{"formula": "orthorhombic BiBr2F", "sg": "Immm", "case": "scheme: MBD-FI, parts: layers", "xc": "HSE06+MBD-FI (on r2SCAN+rVV10's structures)", "exfoliation energy at the HSE06+MBD-FI level [meV/Å^2]": 6.5}
{"formula": "monoclinic La3Ni4Al7", "sg": "C2/m", "xc": "r2SCAN+rVV10", "net magnetization [μ_B/atom]": 0.0}
{"formula": "CaCu2O2", "sg": "I41/amd", "xc": "r²SCAN", "ρ [g/cc]": 5.07, "E_hull (compound itself excluded from the hull) [meV per atom]": 71, "cohesive energy [eV per atom]": 4.65}
{"formula": "hexagonal YFe3(10-10)", "sg": "P63/mmc", "case": "slab: large", "xc": "r²SCAN", "O adsorption energy (r2SCAN) [eV]": -2.905}
{"formula": "tetragonal K2ZnSnSe4(110)", "sg": "I-42m", "xc": "r²SCAN", "IP [eV]": 3.6}
{"formula": "triclinic Ba3Ga4O9", "sg": "P-1", "xc": "r²SCAN", "remark": "no self-trapped carrier was found", "self-trapping energy of the electron polaron [eV]": 0.00}
{"formula": "TbB", "sg": "R-3m", "xc": "r2SCAN+D4", "volume [Å³/atom]": 17}
{"formula": "orthorhombic Zr3NiAs2", "sg": "Pnma", "case": "C_i", "xc": "r²SCAN", "E_bind (single C interstitial) [eV]": 0.32, "relaxation volume Ω_rel of an interstitial carbon atom [Å^3]": 10.0, "ΔM_tot of the cell on adding one C atom [μB]": 0.00}
{"formula": "tetragonal Nb2OsB2", "sg": "P4/mnc", "xc": "PBEsol", "volume [Å³/atom]": 12}
{"formula": "Zn5Se4S", "sg": "R3m", "xc": "DD-r2SCANH with spin-orbit coupling", "DD-r2SCANH minimum direct gap minus fundamental gap [eV]": 0.00}
{"formula": "lammerite (Cu3(AsO4)2)", "sg": "P21/c", "case": "(010) surface", "xc": "r²SCAN", "surface energy [J m-2]": 0.6}
{"formula": "Ca2SnS4", "sg": "Pnma", "expt.": "Ca2SnS4 (orthorhombic): band gap 2.32 eV", "xc": "HSE06", "calculated Eg (direct) [eV]": 3.44, "calculated band gap in the presence of spin-orbit coupling [eV]": 3.42}
{"formula": "C6N16", "sg": "P63/m", "xc": "r²SCAN", "net magnetization [μ_B/atom]": 0.0}
{"formula": "monoclinic V2Cr2C3(201)", "sg": "C2/m", "case": "spin polarization neglected", "xc": "PBEsol", "work function φ [eV]": 4.1}
{"formula": "hexagonal Ti3SnN2", "sg": "P63/mmc", "xc": "PBEsol", "volume [Å³/atom]": 12}
{"formula": "orthorhombic Cd2BeO3", "sg": "Cmc21", "xc": "r²SCAN", "volume [Å³/atom]": 12}
{"formula": "Mg3RuO6", "sg": "R-3", "case": "(01-12) surface", "xc": "r²SCAN", "surface energy [J m-2]": 1.1}
{"formula": "orthorhombic Pr2Zr3O8Br2", "sg": "Pbcn", "xc": "r²SCAN", "modulus of elasticity in shear [GPa]": 41, "modulus of elasticity in tension [GPa]": 102}
{"formula": "tetragonal HfSiS", "sg": "P4/nmm", "xc": "r²SCAN", "Wulff shape elongation": 1, "equilibrium crystal shape (ECS) flatness": 3.611, "surface area fraction of the dominant form on the equilibrium crystal shape [%]": 63, "average surface energy γ_avg of the Wulff particle [J m-2]": 0.77, "nanoparticle formation energy (size 5 nm) [eV per atom]": -1.128, "equilibrium morphology sphericity": 0.71}
{"formula": "CaCu5-type LaNi5", "expt.": "volume 14.46 Å³/atom (diffraction)", "xc": "r²SCAN", "volume [Å³/atom]": 14}
{"formula": "tetragonal CsHgBr2Cl", "sg": "P4/mmm", "xc": "r²SCAN", "ρ [g/cc]": 5.25, "E_hull (compound itself excluded from the hull) [meV per atom]": 29, "cohesive energy [eV per atom]": 2.27, "DOS(EF) [per eV per atom]": 0.09}
{"formula": "monoclinic RhBe16Sn7Ge8As32", "sg": "P2", "xc": "HSEsol", "volume [Å³/atom]": 20}
{"formula": "8H-SiC", "sg": "P63mc", "case": "Rh_Si", "xc": "the study of a defect (r2SCAN, against HSE06's band edges)", "E_form (mid-gap Fermi level, growth conditions favoring the defect) [eV]": 4.47}
{"formula": "monoclinic InZr2Te4", "sg": "P2/m", "xc": "r²SCAN", "calculated electronic band gap [eV]": 0.0}
{"formula": "orthorhombic ZrZnIn", "sg": "Cmmm", "xc": "a learned potential, on slabs that it relaxed and DFT didn't", "⟨γ⟩_Wulff (MLIP-relaxed slabs, not DFT-relaxed) [J m-2]": 1.64, "fractional contribution of the dominant facet family to the Wulff surface area, using MLFF-relaxed rather than DFT-relaxed slabs [%]": 44.3, "flatness of the equilibrium crystal shape from slabs relaxed with a machine-learning potential rather than DFT": 1.05, "elongation of the Wulff construction from slabs optimized with a machine learning interatomic potential but not with DFT": 1.07, "Wulff shape sphericity (MLIP-relaxed slabs, no DFT relaxation)": 0.95}
{"formula": "AlSiCN", "sg": "R3m", "xc": "HSE06", "calculated Eg (direct) [eV]": 3.47, "ρ [g/cc]": 3.25}
{"formula": "monoclinic La2Sc3Ga4(30-2)", "sg": "P21/c", "xc": "r2SCAN+rVV10", "surface energy [J m-2]": 1.4}
{"formula": "tetragonal Tl2CdGeTe4", "sg": "I-42m", "xc": "the study of doping limits (r2SCAN, against HSE06's band edges)", "n-type doping limit (E_CBM − EF) [eV]": 0.22}
{"formula": "monoclinic Sr5CaO6", "sg": "C2/m", "xc": "the study of doping limits (r2SCAN, against HSE06's band edges)", "n-type doping limit (E_CBM − EF) [eV]": -0.20, "p-type pinning level E_pin − E_VBM [eV]": 0.20, "lower of the n-type and p-type doping limits [eV]": -0.20}
{"formula": "BiAlS3", "sg": "Ama2", "xc": "r2SCAN+rVV10", "ρ [g/cc]": 4.30, "E_hull (compound itself excluded from the hull) [meV per atom]": 50, "cohesive energy [eV per atom]": 3.91}
{"formula": "tetragonal Ti8N5(100)", "sg": "P-4m2", "xc": "r²SCAN", "surface energy [J m-2]": 1.8}
{"formula": "triclinic AgBrF5", "sg": "P-1", "xc": "HSE06", "calculated electronic band gap [eV]": 2.4}